Simulation summary

PBEsol gives rhombohedral Ag1 Al2 Cu4 Ni1 (R3m, #160) ([11-20] axis strained uniaxially by +1.6%) a lattice parameter a of 4.113 angstrom, a cell length c of 20.33 angstrom, a calculated density of 7.837 g/cm³, a mean nearest-neighbor separation of 2.479 angstrom, a min. Ni–1NN distance of 2.459 angstrom and a longest Ni bond length in the first coordination shell of 2.971 angstrom.

PBE gives tetragonal Ba2FeTaO6 (barium iron tantalate) (P4/mmm, #123) (-3% biaxial strain parallel to (001)) (remark: not the ground state) an atomic volume of 13.5 Å^3/atom.

PBEsol gives monoclinic Ge1 Hf1 O7 Y2 (Cm, #8) ([010] axis strained uniaxially by +1.6%) a longest Ge bond length in the first coordination shell of 1.801 angstrom and an average strain perpendicular to the loading direction of -0.507 %.

In the lab, unstrained B1 Ni6 Si2 (P-62m) shows a volume of 10.38 Å³/atom (diffraction). SevenNet-0 (machine-learned potential) predicts that hexagonal B1 Ni6 Si2 (P-62m, #189) (+1% biaxial strain parallel to (0001)) has an atomic volume of 10.3 Å^3/atom.

r2SCAN predicts that trigonal As1 In3 P2 (P-3m1, #164) has a ΔHf of -0.11 eV/atom.

PBEsol predicts that cubic CaZrO3 (Pm-3m) (remark: without LO-TO splitting) has a highest-frequency Γ mode without LO–TO splitting of 607 cm⁻¹.

MACE-MPA-0 (machine-learned potential) gives orthorhombic Ga10 Ni2 Sc1 Y1 (Pmmm, #47) (remark: without LO-TO splitting) a highest-frequency Γ mode without LO–TO splitting of 251 cm⁻¹.

r2SCAN predicts that trigonal Ba2 Ca1 O9 Sn3 (P-3m1, #164) has a ΔHf of -2.41 eV/atom.

PBEsol predicts that orthorhombic Mg5 O6 Zn1 (Cmmm, #65) (-1% biaxial strain parallel to (001)) has an atomic volume of 9.3 Å^3/atom.

PBEsol gives orthorhombic Mo1 O5 W1 (Amm2, #38) an atomic volume of 13.1 Å^3/atom.

r2SCAN predicts that monoclinic Ge1 Pd2 Pt2 Si3 (Pm, #6) (P = 10 GPa) has a lattice parameter a of 5.529 angstrom, a b lattice parameter of 3.514 angstrom, a cell length c of 5.983 angstrom, a calculated density of 10.86 g/cm³, a mean nearest-neighbor separation of 2.417 angstrom and a min. Pt–1NN distance of 2.403 angstrom.

PET-OMAD-S (machine-learned potential) gives trigonal Al2 As1 Sb1 (P3m1, #156) (-2% biaxial strain parallel to (0001)) a wavenumber of the lowest-lying optical phonon at the Brillouin zone centre (negative if imaginary) of 56.15 cm⁻¹.

PBEsol predicts that tetragonal Bi1 Sb1 Tl2 (P4/mmm, #123) has an atomic volume of 29.0 Å^3/atom.

PBEsol predicts that InGaAl2Sb4 (Pmm2) (at 1 GPa) has a hole eff. mass (directional harmonic avg.) of 0.101 m0.

SevenNet-0 (machine-learned potential) gives hexagonal As1 Cr1 Fe1 (P-62m, #189) (remark: not the ground state) an atomic volume of 13.0 Å^3/atom.

PBE predicts that filled skutterudite Co4SnSb12 has a ΔHf of -0.12 eV/atom.

LDA gives tetragonal Al1 Ga1 P2 (P-4m2, #115) a low-frequency dielectric constant of 11.5.

PBEsol gives monoclinic Bi1 Na2 Sb1 Te4 (C2/m, #12) an average distance from the Na site to its 6 nearest neighbors of 3.227 angstrom.

LDA+SOC predicts that MoSi2-type Hf2Cu (+1.6% biaxial strain parallel to (001)) has a density of states within about 0.2 eV of the Fermi energy of 0.561 states/eV per atom and an average electron speed at the Fermi level of 3.689 10⁵ m/s.

PBE gives SnSiC2 (P-4m2) (remark: without LO-TO splitting) a highest-frequency Γ mode without LO–TO splitting of 690 cm⁻¹.

revPBE gives orthorhombic Nb1 Si4 Ti1 (Pmma, #51) (-1.5% biaxial strain parallel to (001)) a density of states within about 0.4 eV of the Fermi energy of 0.356 states/eV per atom.

PBE gives rhombohedral Al1 B5 N6 (R3, #146) a calculated bandgap energy of 5.23 eV.

Experiment gives unstrained Cu2MnSnS4 (I-42m) an ordered moment of 4.28 μB (single crystal, for Mn, 2 K, single-crystal neutron diffraction). PBEsol predicts that tetragonal Cu2MnSnS4 (copper manganese tin sulfide) (I-42m, #121) (keeping the Cu2MnSnSe4 lattice) has a highest spin magnetic moment among all atomic sites of 4.226 μB.

PBEsol gives monoclinic Ge4 Pt1 Ti2 V1 (Pm, #6) (P = 4 GPa) an atomic volume of 15.0 Å^3/atom.

PBEsol predicts that Li3OCl (Pm-3m) has a wavenumber of the lowest-lying optical phonon at the Brillouin zone centre (negative if imaginary) of 151.5 cm⁻¹ and a mean clamped-ion dielectric constant of 3.243.

PBEsol predicts that RbMnTe2 (I-4m2) (+3% biaxial strain in the (001) plane, other dimensions held) has a mean nearest-neighbor separation of 2.919 angstrom, a min. Te–1NN distance of 2.619 angstrom and a longest Te bond length in the first coordination shell of 2.619 angstrom.

r2SCAN predicts that Hf2Pt2S7Se (Cm) has an average distance from the Pt site to its 6 nearest neighbors of 2.432 angstrom.

r²SCAN+rVV10 gives trigonal Eu1 Ge1 N2 (P3m1, #156) (keeping the EuSnN2 lattice) an average electron speed at the Fermi level of 1.388 10⁵ m/s and a highest spin magnetic moment among all atomic sites of 6.301 μB.

HSE06@PBE predicts that monoclinic Na2CO3 (sodium carbonate) (C2/m, #12) (+3% biaxial strain in (001), no Poisson relaxation) has a calculated bandgap energy of 5.74 eV.

SevenNet-l3i5 (machine-learned potential) gives rhombohedral Cd1 K4 P2 (R-3m, #166) an atomic volume of 36.6 Å^3/atom.

PBEsol gives rhombohedral In1 O3 Sc1 (R3c, #161) an electron effective mass of 0.39 m0.

PBEsol gives orthorhombic O9 Pb3 Ti2 Zr1 (Pmm2, #25) (+2% biaxial strain parallel to (100)) (remark: doubtful) an electron effective mass of 1.16 m0.